Computed values

K4Ga3BC4 in Imm2 by r2SCAN -> mean nearest-neighbour (NN) distance of gallium for a coordination number of 3 1.977 angstrom
SrNa2SiS3Se in Cm by TASK -> electron effective mass 0.64 m0
Ti2NbAl3 in P-3m1 by r2SCAN -> density of states within about 0.2 eV of the Fermi energy 0.595 states/eV per atom, ħω_p (directional average) 3.454 eV, Drude ħω_p (ab-plane component) 3.179 eV, c-axis Drude plasma frequency 3.946 eV, orientation-averaged ρλ product 16.93 10⁻¹⁶ Ω m², product of resistivity and electron mean free path in the ab plane 19.04 10⁻¹⁶ Ω m²
WC-type HfS, (11-20) plane strained biaxially by -1.2% by r2SCAN -> unit-cell parameter a 3.372 angstrom, cell length c 3.394 angstrom, mass per unit volume 10.35 g/cm³, average nearest-neighbor distance ⟨dNN⟩ 2.583 angstrom, shortest Hf–X distance (X in the first shell) 2.583 angstrom, maximum distance from Hf to its first-shell neighbors 2.595 angstrom [measured: unstrained HfS (hexagonal, P-6m2): a = 3.375, c = 3.435 Å]
MnNi5 in P-6m2 by PBEsol -> density of states within about 0.2 eV of the Fermi energy 1.704 states/eV per atom, spin polarization P close to the Fermi level -47.90 %, G_VRH 95.68 GPa, Young's modulus (Voigt–Reuss–Hill average) 253.2 GPa, C11 391.0 GPa, C12 190.9 GPa
Mo2Ag2Cu in I4mm, at 4 GPa by PBEsol (remark: without LO-TO splitting) -> highest-frequency Γ mode without LO–TO splitting 239 cm-1
XeF2 in I4/mmm, at 4 GPa by PET-OMAD-S+D3(BJ) (machine-learned potential) (remark: without LO-TO splitting) -> highest-frequency Γ mode without LO–TO splitting 489 cm-1
Y2CN2O2 in P-3m1, (0001) plane strained biaxially by +1.5% by GLLB-SC -> computed lowest direct band-gap energy E_dir 7.083 eV
ordered BaTe0.25Se0.75 in R-3m by r2SCAN -> lowest zone-center optical phonon frequency (negative if imaginary) 46.29 cm-1, relative permittivity εr (electronic contribution, averaged over directions) 4.930, orientationally averaged refractive index in the long-wavelength limit 2.220, Δn (ne − no) -0.005
PdPtGe in F-43m by MS1 -> computed energy gap 0.0 eV
TaMo2 in P4/mmm by MS2 -> formation enthalpy -0.2 eV atom⁻¹
Sr2MgBi2 in Cmc21 by PBEsol -> computed lowest direct band-gap energy E_dir 0.505 eV
Sc4In3N7 in R3m, uniaxial strain ε = -4.5% along [0001] by HSE06 -> computed energy gap 1.9 eV
ZnV2O6 in Amm2, at 8 GPa by HSEsol -> computed lowest direct band-gap energy E_dir 3.207 eV [measured: ZnV2O6 (C2/m) at ambient pressure: smallest direct gap = 2.6 eV (powder, diffuse reflectance)]
FrZnI3 in P63/mmc by PBEsol -> formation enthalpy -1.1 eV atom⁻¹
MgZrIrIn in F-43m by LDA -> mean atomic volume 17 Å^3/atom
RbCsI2O6 in Pm by MACE-MPA-0 (machine-learned potential) -> mean atomic volume 21 Å^3/atom
MgCd2As2 in P-3m1 by sX-LDA -> computed lowest direct band-gap energy E_dir 0.291 eV
SrMg5Sb4 in P-3m1 by HLE17 -> computed energy gap 0.8 eV
In2ZrF6 in C2/m, +2% uniaxial strain along [100], other dimensions held by HSE06 -> computed energy gap 3.5 eV
L10 CoPt in P4/mmm by HSE06 (remark: doubtful: the cell isn't fully relaxed) -> lowest zone-center optical phonon frequency (negative if imaginary) 171.8 cm-1
Fe3Ni3Zn2C2 in Fmmm by PBEsol+DMFT -> maximum PM-phase persistent d-shell moment 1.369 μB, largest unscreened (instantaneous) d-shell local moment 2.091 μB, effective mass enhancement 2.913
Mg4SiGe3N8 in P1 by HSE06+BSE -> n_BSE(589 nm) 2.264
NbNS in Immm by r2SCAN -> computed energy gap 0.0 eV
Hf3PbO8 in Immm by SCAN+rVV10 (remark: doubtful: the cell and its end members may not have kept one structure) -> alloy formation enthalpy from the P42/mnm parent compounds PbO2 and HfO2 23.27 meV/atom
BaCuZnSn in R3m by SevenNet-0 (machine-learned potential) -> B0 43 GPa
VIrGa in P-62m by r2SCAN -> mean atomic volume 14 Å^3/atom
AgNaSn2Cl6 in R3 by PBEsol -> formation enthalpy -1.1 eV atom⁻¹
SrAgZnGa in R3m by PET-OMat-S (machine-learned potential) -> G_VRH 17.78 GPa, Young's modulus (Voigt–Reuss–Hill average) 46.38 GPa, C11 86.33 GPa, C12 37.62 GPa, C13 14.93 GPa, C33 60.64 GPa
V3Ni2 in I4/mmm, uniaxial strain ε = +1% along [001] by LDA -> computed energy gap 0.0 eV
ordered In2SnTe0.5S0.5 in I-4 by PBEsol -> G_VRH 15.64 GPa, Young's modulus (Voigt–Reuss–Hill average) 41.36 GPa, C11 50.93 GPa, C12 33.29 GPa, C13 31.75 GPa, C33 53.51 GPa
Ag2ZrCl6 in R-3 by AM05 -> mean atomic volume 26 Å^3/atom